SnIn2CdAs4(101) surface (I-42m, tetragonal), half a plane of Cd termination above As / r²SCAN+rVV10 / surface energy σ: 0.8 J/m²
cubic zinc sulfide, substitutional Si on the S site / DD-RSH-CAM / 0–0 transition energy for hole capture starting from charge state -1: 2.36 eV / reorganization energy for hole capture by the q = -1 defect: 0.50 eV / average vibrational quantum for hole capture by a center of charge -1: 25 meV / lower limit of the Huang-Rhys parameter for hole capture at q = -1: 20.1 / classical barrier ΔEb for non-radiative hole capture in the -1 charge state: 1.73 eV / PL peak position for radiative hole capture by the -1 charge state: 1.86 eV
CuP10 (P-1, triclinic) / hybrid DFT (HSE06) / calculated monolayer band gap: 1.97 eV
rock-salt mercury telluride(100) surface (Fm-3m, cubic), HgTe termination above HgTe / r²SCAN+rVV10 / displacement of surface tellurium atoms away from the middle of the slab: 0.09 Å / displacement of surface mercury atoms away from the middle of the slab: -0.07 Å
stannite GaZn2CuSe4 (I-42m, tetragonal), H at an interstitial site, under the most favorable growth conditions for the defect / r²SCAN with HSE06 band edges / defect formation enthalpy with the Fermi energy at midgap: 1.85 eV
Ba2B4Se13 (P21/c, monoclinic), substitutional Br on the Se site, 4e (0.46, 0.23, 0.94) / r²SCAN with HSE06 band edges / ZPL position for electron capture by a center of charge 0: 1.34 eV / lattice reorganization energy λ (e⁻ capture, initial q = 0): 0.80 eV / average vibrational quantum for electron capture by a centre of charge 0: 24 meV / classical energy barrier to non-radiative electron capture by the defect in charge state 0: 0.09 eV / peak emission energy Eem for electron capture at charge 0 (if radiative): 0.55 eV / spectral width of the emission at T = 300 K (e⁻ capture, initial q = 0): 0.49 eV
FeSi0.5Ti0.5 (Pm-3m, cubic), random substitutional alloy / hybrid DFT (HSE06) / calculated energy band gap: 1.0 eV [measured: FeSi0.5Ti0.5 (full Heusler L2_1, Fm-3m): band gap = 0.4 eV (film, 300 K, optical absorption)]
zinc-blende GaP (F-43m), N on P's site next to a vacancy of P / DFT (r2SCAN) (remark: N_P–v_P(-3) can rearrange into a lower defect; N_P–v_P can rearrange into a lower defect) / (3-/-) level relative to the valence band maximum: 1.65 eV